DFT results

According to r2SCAN shifted to the HSE06 gap, LaGaOS2 [Pca21] has a static index of refraction (electronic only) of 2.30, an ion-clamped dielectric constant of 5.30, a n at 589 nm of 2.39, a zero-frequency electronic birefringence Δn(0) of 0.121, a birefringence Δn at 589 nm of 0.145 and a ν_d of 20.
At the r2SCAN shifted to the HSE06 gap level, CaGa2(SeO3)4 [P-1] shows a static index of refraction (electronic only) of 1.89, an ion-clamped dielectric constant of 3.55, a n at 589 nm of 1.92, a zero-frequency electronic birefringence Δn(0) of 0.126, a birefringence Δn at 589 nm of 0.134 and a ν_d of 39.
According to r2SCAN shifted to the HSE06 gap, Li2CuCl3 [Imm2] has a static index of refraction (electronic only) of 1.69, an ion-clamped dielectric constant of 2.86, a n at 589 nm of 1.71, a zero-frequency electronic birefringence Δn(0) of 0.014, a birefringence Δn at 589 nm of 0.017 and a ν_d of 41.
According to r2SCAN+U shifted to the HSE06 gap, PbMn2O6 [P-31m] has a static index of refraction (electronic only) of 2.63, an ion-clamped dielectric constant of 6.90, a n at 589 nm of 2.89, a zero-frequency electronic birefringence Δn(0) of 0.123, a birefringence Δn at 589 nm of 0.146 and a photon energy at which the direct absorption coefficient reaches 1 μm⁻¹ of 2.40 eV.
According to r2SCAN+rVV10 shifted to the HSE06 gap, Rb3Np3ZrS8 [R-3m] has a static index of refraction (electronic only) of 2.55, an ion-clamped dielectric constant of 6.50, a n at 589 nm of 2.62, a zero-frequency electronic birefringence Δn(0) of 0.620, a birefringence Δn at 589 nm of 0.631 and a photon energy at which the direct absorption coefficient reaches 1 μm⁻¹ of 1.07 eV.
According to r2SCAN+rVV10 shifted to the HSE06 gap, C9H22ClNO6 [P-1] has a static index of refraction (electronic only) of 1.60, an ion-clamped dielectric constant of 2.54, a n at 589 nm of 1.61, a zero-frequency electronic birefringence Δn(0) of 0.028, a birefringence Δn at 589 nm of 0.028 and a ν_d of 74.
According to r2SCAN+rVV10 shifted to the HSE06 gap, Na2PuBr6 [Pnnm] has a static index of refraction (electronic only) of 1.87, an ion-clamped dielectric constant of 3.49, a n at 589 nm of 1.99, a zero-frequency electronic birefringence Δn(0) of 0.057, a birefringence Δn at 589 nm of 0.133 and a photon energy at which the direct absorption coefficient reaches 1 μm⁻¹ of 2.20 eV.
At the r2SCAN shifted to the HSE06 gap with spin–orbit coupling level, Cs2Pb3Br8 [C2/m] shows a static index of refraction (electronic only) of 1.93, an ion-clamped dielectric constant of 3.74, a n at 589 nm of 2.03, a zero-frequency electronic birefringence Δn(0) of 0.022, a birefringence Δn at 589 nm of 0.030 and a ν_d of 13.
At the r2SCAN shifted to the HSE06 gap level, Sr2ZnMoO6 [P21/c] shows a static index of refraction (electronic only) of 2.20, an ion-clamped dielectric constant of 4.85, a n at 589 nm of 2.29, a zero-frequency electronic birefringence Δn(0) of 0.008, a birefringence Δn at 589 nm of 0.007 and a ν_d of 17.
At the r2SCAN shifted to the HSE06 gap level, SrAg2SiF8 [P2/m] shows a static index of refraction (electronic only) of 1.51, an ion-clamped dielectric constant of 2.28, a n at 589 nm of 1.52, a zero-frequency electronic birefringence Δn(0) of 0.016, a birefringence Δn at 589 nm of 0.017 and a ν_d of 70.
At the r2SCAN+U shifted to the HSE06 gap level, LiMn2F7 [C2/c] shows a static index of refraction (electronic only) of 1.62, an ion-clamped dielectric constant of 2.64, a n at 589 nm of 1.67, a zero-frequency electronic birefringence Δn(0) of 0.119, a birefringence Δn at 589 nm of 0.137 and a ν_d of 16.
According to r2SCAN shifted to the HSE06 gap with spin–orbit coupling, K2CaMgBi2 [P-4m2] has a static index of refraction (electronic only) of 2.91, an ion-clamped dielectric constant of 8.49, a n at 589 nm of 3.56, a zero-frequency electronic birefringence Δn(0) of 0.102, a birefringence Δn at 589 nm of 0.048 and a photon energy at which the direct absorption coefficient reaches 1 μm⁻¹ of 0.94 eV.
According to r2SCAN+rVV10 shifted to the HSE06 gap, LaBi5O9 [Cm] has a static index of refraction (electronic only) of 2.43, an ion-clamped dielectric constant of 5.90, a n at 589 nm of 2.59, a zero-frequency electronic birefringence Δn(0) of 0.068, a birefringence Δn at 589 nm of 0.076 and a photon energy at which the direct absorption coefficient reaches 1 μm⁻¹ of 2.41 eV.
At the r2SCAN+rVV10 shifted to the HSE06 gap level, C14H22CoN4O10 [P-1] shows a static index of refraction (electronic only) of 1.63, an ion-clamped dielectric constant of 2.64, a n at 589 nm of 1.64, a zero-frequency electronic birefringence Δn(0) of 0.220, a birefringence Δn at 589 nm of 0.233 and a ν_d of 50.
At the r2SCAN+rVV10 shifted to the HSE06 gap level, MgP4O6Cl10 [P-1] shows a static index of refraction (electronic only) of 1.64, an ion-clamped dielectric constant of 2.69, a n at 589 nm of 1.66, a zero-frequency electronic birefringence Δn(0) of 0.031, a birefringence Δn at 589 nm of 0.033 and a ν_d of 52.
According to r2SCAN shifted to the HSE06 gap with spin–orbit coupling, Bi2GeO5 [Cm] has a static index of refraction (electronic only) of 2.15, an ion-clamped dielectric constant of 4.60, a n at 589 nm of 2.24, a zero-frequency electronic birefringence Δn(0) of 0.221, a birefringence Δn at 589 nm of 0.254 and a ν_d of 15.
At the r2SCAN shifted to the HSE06 gap level, Ba2PtAmO6 [C2/m] shows a static index of refraction (electronic only) of 2.41, an ion-clamped dielectric constant of 5.79, a n at 589 nm of 2.74, a zero-frequency electronic birefringence Δn(0) of 0.043, a birefringence Δn at 589 nm of 0.162 and a photon energy at which the direct absorption coefficient reaches 1 μm⁻¹ of 2.18 eV.
According to r2SCAN shifted to the HSE06 gap, RbEu3F10 [Fm-3m] has a static index of refraction (electronic only) of 1.51, an ion-clamped dielectric constant of 2.28, a n at 589 nm of 1.52, a ν_d of 87, a photon energy at which the direct absorption coefficient reaches 1 μm⁻¹ of 5.12 eV and a calculated onset energy in excess of the band gap E_g of 0.00 eV.
At the r2SCAN+rVV10 shifted to the HSE06 gap level, PaBr4F [I4/m] shows a static index of refraction (electronic only) of 1.92, an ion-clamped dielectric constant of 3.68, a n at 589 nm of 2.00, a zero-frequency electronic birefringence Δn(0) of 0.364, a birefringence Δn at 589 nm of 0.434 and a ν_d of 14.
At the r2SCAN shifted to the HSE06 gap level, Ba2Ti6O11N2 [C2/m] shows a static index of refraction (electronic only) of 2.33, an ion-clamped dielectric constant of 5.45, a n at 589 nm of 2.46, a zero-frequency electronic birefringence Δn(0) of 0.191, a birefringence Δn at 589 nm of 0.245 and a ν_d of 13.
According to r2SCAN+rVV10 shifted to the HSE06 gap, bismuth telluride [Fmm2] has a static index of refraction (electronic only) of 4.44, an ion-clamped dielectric constant of 19.8, a n at 589 nm of 6.47, a zero-frequency electronic birefringence Δn(0) of 0.236, a birefringence Δn at 589 nm of 0.152 and a photon energy at which the direct absorption coefficient reaches 1 μm⁻¹ of 1.28 eV. In experiments on Bi2Te3 (R-3m), the refractive index is 9 (at 15000 nm) and the electronic permittivity is 50 (single crystal, along c, infrared optics).
At the r2SCAN+rVV10 shifted to the HSE06 gap level, RbNa3Ag2Bi2 [Pm] shows a static index of refraction (electronic only) of 3.41, an ion-clamped dielectric constant of 11.6, a n at 589 nm of 3.87, a zero-frequency electronic birefringence Δn(0) of 0.814, a birefringence Δn at 589 nm of 1.341 and a photon energy at which the direct absorption coefficient reaches 1 μm⁻¹ of 1.03 eV.
At the r2SCAN+rVV10 shifted to the HSE06 gap level, Rb2USe2S2 [Immm] shows a static index of refraction (electronic only) of 2.51, an ion-clamped dielectric constant of 6.32, a n at 589 nm of 2.80, a zero-frequency electronic birefringence Δn(0) of 0.402, a birefringence Δn at 589 nm of 0.539 and a photon energy at which the direct absorption coefficient reaches 1 μm⁻¹ of 1.43 eV.
At the r2SCAN shifted to the HSE06 gap with spin–orbit coupling level, Cs5AgBi2 [R-3m] shows a static index of refraction (electronic only) of 2.80, an ion-clamped dielectric constant of 7.84, a n at 589 nm of 3.32, a zero-frequency electronic birefringence Δn(0) of 0.398, a birefringence Δn at 589 nm of 0.449 and a photon energy at which the direct absorption coefficient reaches 1 μm⁻¹ of 1.32 eV.
At the r2SCAN shifted to the HSE06 gap with spin–orbit coupling level, Rb2TlCaBr5 [P4/mmm] shows a static index of refraction (electronic only) of 1.74, an ion-clamped dielectric constant of 3.03, a n at 589 nm of 1.79, a zero-frequency electronic birefringence Δn(0) of 0.043, a birefringence Δn at 589 nm of 0.043 and a ν_d of 20.
At the r2SCAN+U shifted to the HSE06 gap level, CsLiCeBr5 [C2/c] shows a static index of refraction (electronic only) of 1.60, an ion-clamped dielectric constant of 2.57, a n at 589 nm of 1.62, a zero-frequency electronic birefringence Δn(0) of 0.022, a birefringence Δn at 589 nm of 0.023 and a ν_d of 49.
According to r2SCAN shifted to the HSE06 gap with spin–orbit coupling, Na5I4Cl [I4/mmm] has a static index of refraction (electronic only) of 1.80, an ion-clamped dielectric constant of 3.25, a n at 589 nm of 1.85, a zero-frequency electronic birefringence Δn(0) of 0.003, a birefringence Δn at 589 nm of 0.003 and a ν_d of 26.
According to r2SCAN+rVV10 shifted to the HSE06 gap, Sr2AuSb [Fm-3m] has a static index of refraction (electronic only) of 4.47, an ion-clamped dielectric constant of 20.0, a n at 589 nm of 4.02, a photon energy at which the direct absorption coefficient reaches 1 μm⁻¹ of 0.99 eV, a calculated onset energy in excess of the band gap E_g of 0.13 eV and a photon energy at which the direct absorption coefficient reaches 10 μm⁻¹ of 1.12 eV.
According to r2SCAN shifted to the HSE06 gap, K5Li2NdF10 [Pnma] has a static index of refraction (electronic only) of 1.43, an ion-clamped dielectric constant of 2.05, a n at 589 nm of 1.44, a zero-frequency electronic birefringence Δn(0) of 0.002, a birefringence Δn at 589 nm of 0.002 and a ν_d of 100.
At the r2SCAN shifted to the HSE06 gap level, Fr2Mg3F8 [C2/m] shows a static index of refraction (electronic only) of 1.46, an ion-clamped dielectric constant of 2.14, a n at 589 nm of 1.47, a zero-frequency electronic birefringence Δn(0) of 0.013, a birefringence Δn at 589 nm of 0.013 and a ν_d of 87.
At the r2SCAN+U shifted to the HSE06 gap level, KRaUO4 [I4mm] shows a static index of refraction (electronic only) of 1.89, an ion-clamped dielectric constant of 3.57, a n at 589 nm of 1.92, a zero-frequency electronic birefringence Δn(0) of 0.069, a birefringence Δn at 589 nm of 0.071 and a ν_d of 37.
According to r2SCAN+rVV10 shifted to the HSE06 gap, Cs2LuScS4 [P-3m1] has a static index of refraction (electronic only) of 2.23, an ion-clamped dielectric constant of 4.98, a n at 589 nm of 2.34, a zero-frequency electronic birefringence Δn(0) of 0.062, a birefringence Δn at 589 nm of 0.081 and a ν_d of 15.